First-principles data

formula, symmetry, case, theory, remark, result, measured
CaGe(BO₃)₂, R3̄c, -, r2SCAN, -, density 3.80 g/cm³; energy above competing phases 11 meV/atom; cohesive energy 6.13 eV/atom, -
Si₂AsH₄, Fddd, -, r2SCAN, -, electronic permittivity by r2SCAN 2.29, -
YIn₇O₁₂, R3, -, r2SCAN, -, bulk modulus 171 GPa, -
HfZrCo₂Si₈Sb₄, I422, -, r2SCAN, -, magnetic moment 0.00 μB/atom, -
Ba₂HgTeO₆, C2/m, -, r2SCAN, -, volume 15.3 Å³/atom, -
Be₂GaPN₄, I4̄2m, -, HSE06, -, "least vertical distance from the electrons' band to the next, near its edge, in HSE06, up to 5 eV 1.67 eV", -
NdHfSbO6, P312, -, HSE06, -, volume 14.0 Å³/atom, -
Hf₂Zr₇InC₈Sb, R3m, -, r2SCAN, -, formation energy -0.94 eV/atom, -
AgBi₁₂Ga₁₁O₄₈, Cmmm, -, HSE06, -, volume 11.7 Å³/atom, -
γ′-V₂O₅, -, -, r2SCAN+U, -, volume 13.8 Å³/atom, V2O5 (Pmmn): volume = 12.91 Å³/atom (diffraction)
Ti15TeO32, Cm, -, r2SCANh, -, density 4.47 g/cm³; energy above competing phases 42 meV/atom, -
Li2LaSiN3, C2/m, (20-1) surface, r2SCAN, -, surface energy 0.83 J/m2, -
KSr₄Ti₂Ta₆Ru₁₆Sn₈, I4mm, -, r2SCAN+rVV10, -, density 9.18 g/cm³; energy above competing phases 37 meV/atom; cohesive energy 5.99 eV/atom; states at Fermi level 0.24 per eV per atom, -
Rb₃IrO₅, Cmcm, -, r2SCAN, -, magnetisation 0.00 T; lead of parallel spins over the best other order -8 meV per magnetic atom, -
Na2CuP, Cmcm, -, r2SCAN, -, formation energy -0.48 eV/atom, -
ZnAl₂SnSb₄, I4̄, H interstitial (Hᵢ), "r2SCAN+rVV10, against HSE06's band edges", -, "defect's donor level, below the conduction-band bottom 0.36 eV; defect's acceptor level, above the valence-band top 0.48 eV; defect's deepest level, from the nearer band edge 0.36 eV; formation energy of interstitial H⁺ at the valence-band top 1.32 eV", -
InPa₂O₆, P3̄m1, -, r2SCAN+rVV10, -, shear modulus 48 GPa; Young's modulus 128 GPa, -
karrooite (MgTi₂O₅), -, -, HSE06, -, volume 11.3 Å³/atom, volume = 11.37 Å³/atom (diffraction)
SrPb₂NdGaTi₃O₁₂, P1, -, r2SCAN, -, shear modulus 69 GPa; Young's modulus 178 GPa, -
half-Heusler LiCdP (110), F4̄3m, -, r2SCAN+rVV10, -, surface energy 0.80 J/m2, -
Nd₃Cu₂Hf(PO₄)(SO₄)₃(TeO₃)₄, P1, -, HSE06, 4f moments left out; the magnetic order is undecided, magnetic moment 0.00 μB/atom, -
3R-CuScO₂ (011̄2), -, -, r2SCAN, -, surface energy 0.86 J/m2, -
SrCd2Sb2, P-3m1, -, r2SCAN+rVV10, -, calculated least direct gap 0.42 eV, -
Be₃GePN₅ (120), Pna2₁, -, r2SCAN, -, ionization potential 5.71 eV, -